Simulation summary

According to r2SCAN meta-GGA, TlSbSiO6 in P-31c has an average volume per atom of 11.3 A^3/atom.

At the r2SCAN meta-GGA level, ThRh in No. 63 shows an average volume per atom of 23.2 A^3/atom.

At the r2SCAN+rVV10 level, Tl2SnI4 in No. 55 shows an average volume per atom of 41.6 A^3/atom.

At the r2SCAN meta-GGA level, Li4H in No. 221 shows an average volume per atom of 15.1 A^3/atom.

At the r2SCAN+rVV10 level, SrTiCl6 in No. 84 shows an average volume per atom of 26.6 A^3/atom.

According to r2SCAN meta-GGA, ScZrP in No. 62 has an average volume per atom of 19.3 A^3/atom.

According to r2SCAN meta-GGA, ZrVGe in No. 139 has an average volume per atom of 16.9 A^3/atom.

According to r2SCAN meta-GGA, NaInO2 in No. 227 has an average volume per atom of 12.3 A^3/atom.

According to r2SCAN+rVV10, NaSnAs in No. 186 has an average volume per atom of 26.8 A^3/atom.

According to r2SCAN meta-GGA, Ta3Ge2 in P4/mbm has an average volume per atom of 16.5 A^3/atom.

According to r2SCAN+U, YNiO3 in No. 148 has an average volume per atom of 10.5 A^3/atom.

At the r2SCAN+rVV10 level, PtPb4 in P4/mcc shows an average volume per atom of 27.6 A^3/atom. Measurements on PtPb4 (P4/nbm) find a volume of 26.55 Å³/atom (diffraction).

According to r2SCAN meta-GGA, CoO(OH) in No. 160 has an average volume per atom of 7.7 A^3/atom. In the lab, CoO(OH) (P63/mmc) shows a volume of 7.77 Å³/atom (diffraction).

At the r2SCAN meta-GGA level, LiCdScF6 in No. 163 shows an average volume per atom of 12.2 A^3/atom.

According to r2SCAN meta-GGA, CuNbO3F in No. 2 has an average volume per atom of 12.5 A^3/atom. As measured, it has a volume of 12.44 Å³/atom (diffraction).

At the r2SCAN meta-GGA level, Cu2MoSe4 in No. 121 shows an average volume per atom of 24.5 A^3/atom.

According to r2SCAN+rVV10, Cs2Na2H3F in No. 129 has an average volume per atom of 21.0 A^3/atom.

According to r2SCAN meta-GGA, CsMgH3 in R-3m has an average volume per atom of 16.6 A^3/atom.

At the r2SCAN+rVV10 level, La3ZnCl3 in Pm-3m shows an average volume per atom of 29.8 A^3/atom.

At the r2SCAN meta-GGA level, ZnAl3 in No. 221 shows an average volume per atom of 15.7 A^3/atom.

According to r2SCAN meta-GGA, PbScO2F in No. 123 has an average volume per atom of 13.8 A^3/atom.

According to DFT (PBEsol), Sc2HfMo in No. 225 has an average volume per atom of 19.5 A^3/atom.

At the r2SCAN+U level, BaNiF5 in C2/m shows an average volume per atom of 13.6 A^3/atom.

According to r2SCAN meta-GGA, Li6Nd(BO3)3 in No. 14 has an average volume per atom of 10.3 A^3/atom.